(001)-oriented orthorhombic Co3Si surface (space group Cmcm), 5.5 Å thick film by r2SCAN -> mean distance to the nearest neighbour 2.380 Å, distance between the film's outermost nuclei 3.832 Å, shortest distance between two atoms 2.359 Å
RhCoP (space group P4/nmm), (100) surface, 19.2 Å film by PBEsol -> work function 5.05 eV
(100)-oriented orthorhombic SrMgPd surface (space group Pnma), 11.3 Å thick film by r2SCAN -> density of states within about 0.2 eV of the Fermi level 0.495 states/eV per atom
tetragonal VPd9Zn2 (space group P4/mmm) by BEEF-vdW -> density of states within about 0.4 eV of the Fermi level 0.901 states/eV per atom
Y8C3N (space group R-3m), Hf substituting for Y (next to 2 C and 1 N), 12.5% Hf by optB88-vdW -> density of states within about 0.4 eV of the Fermi level 0.813 states/eV per atom
monoclinic ZnCo5Al3Si6 (space group C2/m), middle pair by r2SCAN -> density of states within about 0.4 eV of the Fermi level 0.225 states/eV per atom
orthorhombic Y5PtSe4 (space group Fmmm), substitutional phosphorus impurity at the selenium site (PSe) (site 1 of 2), 1/12 substitution by r2SCAN -> density of states within about 0.4 eV of the Fermi level 0.529 states/eV per atom
trigonal Ti6NO2 (space group P-31m), neutral oxygen interstitial (O_{i}), cell size N_atoms = 27 by PBEsol -> density of states within about 0.4 eV of the Fermi level 0.618 states/eV per atom
trigonal TaNb2WCo8 (space group P3m1), substitutional zirconium impurity at the niobium site (ZrNb) (next to 12 Co, 1 Nb and 3 W), 1/6 substitution by HSE06 (remark: doubtful: it includes the strain energy of another functional's geometry) -> substitution energy -0.21 eV
triclinic MnAuO3 (space group P-1), substitutional hydrogen impurity at the oxygen site (HO) (next to 1 Au and 2 Mn), 1/18 substitution by r2SCAN (remark: not the ground state) -> net spin moment of the cell 25 μB, largest spin moment on one atom 3.928 μB
Nb3Ni (space group Pm-3n) by r²SCAN+rVV10 -> volume 16.2 Å³/atom
orthorhombic Ca4SeTe3 (space group Cmmm), substitutional phosphorus impurity at the tellurium site (PTe) (site 2 of 2), P doping level: 16.7% by r2SCAN -> lattice constant a 8.780 Å, lattice constant b 12.40 Å, lattice constant c 4.377 Å, mean distance from the doped site to its 6 nearest neighbours 2.964 Å, change in volume per atom -3.503 %
Y2NiGe, (010)-oriented film, thickness t ≈ 8 Å (ordered-cell indices), Pt substitution at the outermost Ni sites by PBEsol -> mean distance to the nearest neighbour 2.668 Å, height between the outermost atoms 6.181 Å, distance from a replaced site to the nearest atom of the rest of the film 2.736 Å
tetragonal RuIr2Co (space group I-4m2), substitutional platinum impurity at the ruthenium site (PtRu), Pt doping level: 20% by r²SCAN+rVV10 -> density of states within about 0.4 eV of the Fermi level 1.167 states/eV per atom
(100)-oriented tetragonal FePt2Ga surface (space group I4/mmm), 7.8 Å thick film by LDA -> density of states within about 0.2 eV of the Fermi level 1.018 states/eV per atom, largest spin moment on one atom 2.973 μB
orthorhombic Hf3TiV2Si4Ge2 (space group Pmm2) by r2SCAN (remark: doubtful: the cell and its end members may not have kept one structure) -> energy of mixing from Ti2VSi2Ge and Hf2VSi2Ge in the Cmmm structure 9.003 meV/atom
orthorhombic In4PAs3 (space group Pmn2_1), neutral arsenic on the phosphorus site (AsP), cell size N_atoms = 32 by HSE06 -> calculated widest gap near the Fermi level 0.588 eV, calculated gap between filled and empty levels 0.588 eV
(100)-oriented tetragonal RbNa2TaSe4 surface (space group I-42m), 3.8 Å thick film by BEEF-vdW -> calculated band gap 1.74 eV
(100)-oriented orthorhombic ZnP2 surface (space group Pna2_1), 4.6 Å thick film by HISS -> calculated band gap 2.57 eV; vs experiment: bulk ZnP2 (P41212): band gap = 2.21 eV (optical spectra)
tetragonal SrRu2BGe2 (space group P4/mmm), neutral carbon interstitial defect (C_{i}), vs. pure elements, 24 atoms/cell by HSE06 (remark: doubtful: it includes the strain energy of another functional's geometry) -> defect formation energy 1.83 eV
(11-20)-oriented rhombohedral YScAsTe surface (space group R3m), 4.0 Å thick film by HSE06 -> density of states within about 0.2 eV of the Fermi level 0.524 states/eV per atom
orthorhombic W2MoGe3Si3 (space group Fmm2) by r²SCAN+SOC -> density of states within about 0.4 eV of the Fermi level 0.160 states/eV per atom
tetragonal Hf2ZrNbN4 (space group I-4m2) by PET-OMAD-S (machine-learned potential) -> lowest optical phonon at the zone centre (negative if imaginary) -46.56 cm⁻¹
(110)-oriented monoclinic Ge2SnTe4 surface (space group C2/m), 15.5 Å thick film by r2SCAN -> surface energy 0.17 J/m2